Computed values

Calculations on trigonal Si3CGe2 [P3m1] (+2% biaxial strain in the (0001) plane) with GFN1-xTB (tight binding) yield a DOS near EF (about ±0.2 eV) of 0.047 states/eV per atom, an E_strained − E_unstrained of 7.050 meV per atom and an average of the two in-plane principal stresses (tension taken as positive) of 3.245 GPa.
Calculations on LiH2OCl [Cmcm] (+1.5% biaxial strain in the (100) plane) with DFT-r2SCAN yield an E_strained − E_unstrained of 0.888 meV per atom and an average of the two in-plane principal stresses (tension taken as positive) of 0.845 GPa.
With DFT (LDA), we obtain for TiMo [Cmmm] (+3% uniaxial strain along [001], other dimensions held) a minimum optical phonon frequency ω_min at the Γ point (imaginary modes negative) of 175.0 cm^-1.
Calculations on orthorhombic ordered Hf0.25Zr0.25Ti0.5O2 [C222] (+3.6% uniaxial strain along [001]) with MACE-MPA-0 (machine-learned potential) yield an E_strained − E_unstrained of 7.704 meV per atom and a uniaxial stress σ (positive in tension) of 5.292 GPa.
Calculations on cubic Rh2Sb [Fm-3m] with DFT-r2SCAN yield an atomic volume of 18.0 A^3/atom. Measurements on Rh2Sb (Pnma) find a volume of 15.89 Å³/atom (diffraction).
With DFT-r2SCAN, we obtain for Mg2MnSe3 [C2/m] (+2% biaxial strain in the (100) plane) a magnetic moment per atom of 0.00 μ_B/atom.
With DFT (LDA), we obtain for orthorhombic Cu3Ag3Sb2 [Pmm2] a ΔHf of 0.12 eV per atom.
Calculations on Fe2P-type FeMnP with PET-OMat-S (machine-learned potential) yield a B0 of 181 GPa.
With DFT-PBEsol, we obtain for rhombohedral FeBi2LaO6 [R3] a ΔHf of -1.75 eV per atom.
With PET-OMat-S+D3(BJ) (machine-learned potential), we obtain for Sn2S3Se [P21/m] (-2.25% biaxial strain in the (001) plane) an E_strained − E_unstrained of 11.27 meV per atom and an average of the two in-plane principal stresses (tension taken as positive) of -3.543 GPa.
Calculations on rock-salt YSb [Fm-3m] (on the lattice of YBi) with DFT-r2SCAN yield a DOS near EF (about ±0.2 eV) of 0.102 states/eV per atom, a VRH shear modulus G of 36.18 GPa, an aggregate Young's modulus Y (VRH) of 87.96 GPa, a C11 of 120.0 GPa, a C12 of 17.36 GPa and a C44 of 28.55 GPa.
Calculations on rock-salt lead(II) sulfide [Fm-3m] (at 2 GPa) with DFT (LDA) yield an atomic volume of 23.8 A^3/atom. Experimentally, PbS (Fm-3m) at ambient pressure has a volume of 26.15 Å³/atom (diffraction).